First-principles data

With GFN1-xTB (tight binding), we obtain for monoclinic Pb5CdTe6 (No. 12) a bulk modulus B of 76 GPa.
With PET-OMat-S (machine-learned potential), we obtain for Au3Ag3Sn2 (Pm) a bulk modulus B of 74 GPa.
With PET-MAD-S 1.6 (machine-learned potential), we obtain for HfNbMo2 (P2/m) a bulk modulus B of 152 GPa.
Calculations on rhombohedral AsSbSTe2 (No. 160) with SevenNet-0+D3(BJ) (machine-learned potential) yield a bulk modulus B of 39 GPa.
Calculations on SiSn (F-43m) with MACE-MPA-0 (machine-learned potential) yield a bulk modulus B of 70 GPa.
With PET-MAD-S 1.6 (machine-learned potential), we obtain for elpasolite dicesium sodium yttrium hexachloride (lattice fixed to that of Cs2NaLaCl6) a bulk modulus B of 14 GPa.
With PET-OMat-S (machine-learned potential), we obtain for cubic VNiSi (No. 216) a bulk modulus B of 158 GPa.
Calculations on Rb2SbNbO6 (Fm-3m) with r2SCAN yield a bulk modulus B of 180 GPa.
With PBE+D3(BJ), we obtain for NbSSe (P63mc) (on the lattice of MoSSe) a bulk modulus B of 69 GPa.
Calculations on hexagonal diamond Si (P63/mmc) with vdW-DF-cx yield a bulk modulus B of 89 GPa. Measurements on Si (Fd-3m) find a bulk modulus of 97.8 GPa.
Calculations on trigonal In2AlBi3 (No. 156) with r2SCAN yield a bulk modulus B of 38 GPa.
With MACE-MPA-0 (machine-learned potential), we obtain for tetragonal Al2Co (No. 123) a bulk modulus B of 132 GPa.